crystal	symmetry	theory	result	expt.
NaMgBO3	C2/c	GGA-PBE	calculated direct band gap 3.60 eV	-
Rb2CaPbBr6	P4/m	HSE	calculated direct band gap 3.59 eV	-
kesterite Cu2ZnGeS4	I-4	r2SCAN+rVV10	calculated band gap Eg 1.04 eV	band gap 2.25 eV (single crystal, spectroscopic ellipsometry at room temperature)
SbSeI	R-3m	rev-vdW-DF2	E_form -0.29 eV per atom	SbSeI (Pnma): formation enthalpy -77.31 kJ/mol (powder, 298 K, electromotive force)
Cs2SbS2	C2/m	r2SCAN+rVV10	volume per atom 40.4 Å3/atom	-
Mn2Co2Zn	P4_12_12	r²SCAN	magnetic moment 2.11 μB/atom	-
Mn6FeOsIr2	I4_1md	r²SCAN	theoretical density 11.80 g/cm3; formation energy with respect to competing phases 58 meV atom⁻¹; atomisation energy per atom 4.87 eV per atom; density of states at the Fermi energy 0.47 per eV per atom	-
VOF3	I-4	r²SCAN	theoretical density 3.09 g/cm3; atomisation energy per atom 4.89 eV per atom	VOF3 (phase not stated): density 2.459 g/cm³ (293 K, pycnometry)